Calculated properties

* Mn2O7Zr2 [No. 46]: r2SCAN largest atomic spin magnetic moment 4.560 Bohr magnetons
* Ga2InO6Y [No. 8], +1.2% uniaxial strain along [100]: PBE (remark: doubtful) harmonic average of the effective mass of holes over crystal directions 1.535 m₀
* Cu7InO4 [No. 12]: PBE+D3(BJ) harmonic average of the effective mass of holes over crystal directions 1.411 m₀
* ordered GeSe0.5Te0.5, 2D slab: HSE03 conduction band minimum below the vacuum level 3.59 eV
* BaO6Pb2Sn [No. 123]: PBE (remark: doubtful) density of states within about 0.2 eV of the Fermi energy 0.100 states/eV per atom
* rock-salt potassium chloride: GW (G0W0 from LDA) computed minimum direct band gap 8.047 eV [lab value: band gap = 8.5 eV (rock-salt, approximate)]
* Mo3Pd [No. 221], on the lattice of Mo3Ni: SCAN (remark: doubtful) mean Fermi speed 6.454 10⁵ m/s
* Fe2Ir3PdNi2 [Pmm2]: PBE (remark: not the ground state) mean atomic volume 13.2 A^3/atom
* CGe4Si5 [No. 160]: PBEsol mean atomic volume 19.0 A^3/atom
* Ge2HfN8Si3 [No. 6], +1.6% biaxial strain in the (100) plane, other dimensions held: MACE-MPA-0 (machine-learned potential) strain-induced change in total energy 7.366 meV atom⁻¹, avg. in-plane stress (+ = tension) 5.814 GPa
* BiO6Pb2Sc [No. 38], on the lattice of ScPb2TaO6: HSE06 computed electronic band gap 0.97 eV
* perovskite KCoF3 [Pm-3m]: PBE mean atomic volume 13.8 A^3/atom [lab value: volume = 13.49 Å³/atom (diffraction)]
* D019 Fe3Sn [No. 194]: PBE mean atomic volume 13.9 A^3/atom [lab value: volume = 13.98 Å³/atom (diffraction)]
* 6H-CdI2 [P-3m1], +3% biaxial strain in the (0001) plane, other dimensions held: PBE+D3(BJ) average nearest-neighbor distance 3.032 Å, shortest Cd–neighbor distance in the first coordination shell 3.032 Å, longest center-to-vertex distance in the Cd coordination polyhedron 3.032 Å
* CoGePtSi [No. 4]: AM05 density of states within about 0.2 eV of the Fermi energy 0.529 states/eV per atom
* KLiO6Ta2 [No. 155]: PBE electron band mass 0.48 m₀
* Mn3Sn [No. 194], -0.5% biaxial strain in the (0001) plane: PBE total magnetic moment per atom 1.30 μB/atom
* CoAl3 [P4/mmm], +2.4% uniaxial strain along [100], other dimensions held: PET-OMat-S (machine-learned potential) minimum optical phonon frequency ω_min at the Γ point (imaginary modes negative) 29.28 cm-1
* C3Ge2Hf4Pb [No. 160], at 6 GPa: r²SCAN+rVV10 cell parameter a 3.389 Å, unit-cell edge length c 55.76 Å, crystal density 9.901 g cm⁻³, average nearest-neighbor distance 2.273 Å, average distance from the Hf site to its first coordination shell 2.283 Å
* Al3NiRu [No. 107]: PBE cell parameter a 3.086 Å, unit-cell edge length c 14.05 Å, crystal density 5.976 g cm⁻³, average nearest-neighbor distance 2.533 Å, shortest Ru–neighbor distance in the first coordination shell 2.529 Å, longest center-to-vertex distance in the Ru coordination polyhedron 3.086 Å
* MoNb2S8W [No. 187]: GFN1-xTB (tight binding) (remark: doubtful: it relaxed to a cell whose proportions differ from the given one's by over 8%) mean atomic volume 16.9 A^3/atom
* α-tungsten: LDA density of states within about 0.2 eV of the Fermi energy 0.454 states/eV per atom, mean Fermi speed 8.464 10⁵ m/s
* Al2BInSb4 [No. 6]: PET-OMat-S+D3(BJ) (machine-learned potential) Voigt–Reuss–Hill shear modulus 28.11 GPa, Hill Young's modulus EH 72.46 GPa
* AlGaN10Sc8 [No. 166]: LDA computed minimum direct band gap 1.036 eV